- IrRu6 [R-3m]: r2SCAN meta-GGA mass density 13.88 g/cc, ⟨dNN⟩ 2.666 Å, unit cell dimension a 2.682 Å, c 46.01 Å, avg. NN distance at the Ru site (12 neighbors) 2.680 Å
- AsSbScY [#160]: r2SCAN meta-GGA mass density 5.490 g/cc, ⟨dNN⟩ 2.861 Å, unit cell dimension a 4.119 Å, c 20.41 Å, avg. NN distance at the Sc site (6 neighbors) 2.868 Å
- ordered MoTaS1.5Te2.5 [#156]: r2SCAN+rVV10 mass density 7.647 g/cc, ⟨dNN⟩ 2.608 Å, unit cell dimension a 3.466 Å, c 26.89 Å
- LiMgRbSe2 [#119]: DFT (PBEsol) mass density 3.567 g/cc, ⟨dNN⟩ 2.795 Å, unit cell dimension a 4.267 Å, c 14.04 Å, avg. NN distance at the Mg site (4 neighbors) 2.580 Å
- tungsten phosphide (WP) [#194]: r2SCAN meta-GGA mass density 10.11 g/cc, ⟨dNN⟩ 2.348 Å, unit cell dimension a 4.068 Å, c 4.925 Å, shortest distance between tungsten and a neighbouring atom 2.348 Å [measured: WP (MnP-type, Pnma): density = 12.3 g/cm³]
- CoFeNi8 [#65]: r2SCAN meta-GGA mass density 9.086 g/cc, ⟨dNN⟩ 2.456 Å, unit cell dimension a 3.483 Å, lattice parameter b 17.62 Å, c 3.481 Å, avg. NN distance at the Ni site (12 neighbors) 2.469 Å
- HfZn7 [Fm-3m]: DFT (PBEsol) mass density 8.575 g/cc, ⟨dNN⟩ 2.792 Å, unit cell dimension a 7.898 Å, avg. NN distance at the Hf site (12 neighbors) 2.792 Å
- BiISr2 [#166]: HSE06 hybrid DFT mass density 5.113 g/cc, ⟨dNN⟩ 3.386 Å, unit cell dimension a 4.922 Å, c 23.74 Å, avg. NN distance at the Bi site (6 neighbors) 3.302 Å
- Cr5Ti3 [#229]: DFT (PBEsol) (remark: doubtful) mass density 6.541 g/cc, ⟨dNN⟩ 2.553 Å, unit cell dimension a 5.896 Å, avg. NN distance at the Ti site (8 neighbors) 2.553 Å
- Cs3FPo [#221]: r2SCAN meta-GGA mass density 5.050 g/cc, ⟨dNN⟩ 3.198 Å, unit cell dimension a 5.907 Å, avg. NN distance at the Cs site (2 neighbors) 2.953 Å
- RbMnBi [P4/nmm]: rev-vdW-DF2 mass density 6.015 g/cc, ⟨dNN⟩ 3.105 Å, unit cell dimension a 4.729 Å, c 8.626 Å, avg. NN distance at the Bi site (4 neighbors) 2.840 Å [measured: a = 4.785 Å (powder, 4.2 K, neutron diffraction)]
- In2Sb4SnZn [#38]: r2SCAN meta-GGA mass density 5.602 g/cc, ⟨dNN⟩ 2.739 Å
- Ag2TiS2Te [Cmc21]: HSE06 hybrid DFT mass density 4.895 g/cc, ⟨dNN⟩ 2.401 Å, unit cell dimension a 11.90 Å, lattice parameter b 7.335 Å, c 7.079 Å, avg. NN distance at the Ti site (2 neighbors) 2.208 Å
- Co7Ru2Y3 [#166]: r2SCAN meta-GGA mass density 7.938 g/cc, ⟨dNN⟩ 2.597 Å, unit cell dimension a 5.117 Å, c 24.40 Å, avg. NN distance at the Ru site (12 neighbors) 2.748 Å
- RuSeTeTi6 [#174]: r2SCAN meta-GGA mass density 6.484 g/cc, ⟨dNN⟩ 2.599 Å, unit cell dimension a 7.193 Å, c 3.400 Å, mean radius of the first coordination shell around the titanium site 2.937 Å
- ClCs6F3H2 [#8]: HSE06 hybrid DFT mass density 3.866 g/cc, ⟨dNN⟩ 3.091 Å, unit cell dimension a 23.29 Å, lattice parameter b 4.464 Å, c 7.812 Å, conventional unit cell angle β 109.4 °
- Co5Pd2 [#12]: DFT (PBEsol) mass density 10.27 g/cc, ⟨dNN⟩ 2.504 Å, unit cell dimension a 8.082 Å, lattice parameter b 3.592 Å, c 5.722 Å, conventional unit cell angle β 98.81 °
- ClH4InNa2O4 [#129]: DFT (PBEsol) mass density 2.785 g/cc, ⟨dNN⟩ 1.410 Å, unit cell dimension a 7.849 Å, c 5.114 Å, avg. NN distance at the In site (4 neighbors) 2.057 Å
- Cu2SiS3 [Cm]: r2SCAN meta-GGA mass density 3.964 g/cc, ⟨dNN⟩ 2.161 Å, unit cell dimension a 6.375 Å, lattice parameter b 11.05 Å, c 6.350 Å, conventional unit cell angle β 109.6 ° [measured: Cu2SiS3 (hexagonal (wurtzite), P63mc): density = 3.81 g/cm³ (experimental, not X-ray)]
- Rb3SbO4 [Imm2]: HSE06 hybrid DFT mass density 3.671 g/cc, ⟨dNN⟩ 2.172 Å, unit cell dimension a 6.543 Å, lattice parameter b 8.862 Å, c 6.899 Å, mean radius of the first coordination shell around the rubidium site 3.131 Å
- CsBiF4 [C2]: r2SCAN meta-GGA mass density 5.676 g/cc, ⟨dNN⟩ 2.354 Å, unit cell dimension a 7.341 Å, lattice parameter b 4.347 Å, c 7.981 Å, conventional unit cell angle β 106.2 °
- MnPd9Ta2 [#139], I4/mmm order with 56% unlike pairs: DFT (PBEsol) mass density 12.87 g/cc, ⟨dNN⟩ 2.713 Å, unit cell dimension a 5.510 Å, c 23.37 Å
- F6GeTe [#148], at 10 GPa: DFT (PBEsol) mass density 4.979 g/cc, ⟨dNN⟩ 2.076 Å, shortest F nearest-neighbour distance 2.065 Å, largest F–ligand distance in the first coordination shell 2.155 Å, ΔV/V -33.42 %
- Sc2InB2N5 [P-1]: r2SCAN meta-GGA mass density 4.560 g/cc, ⟨dNN⟩ 1.702 Å, unit cell dimension a 5.271 Å, lattice parameter b 5.829 Å, c 7.620 Å, avg. NN distance at the B site (6 neighbors) 2.038 Å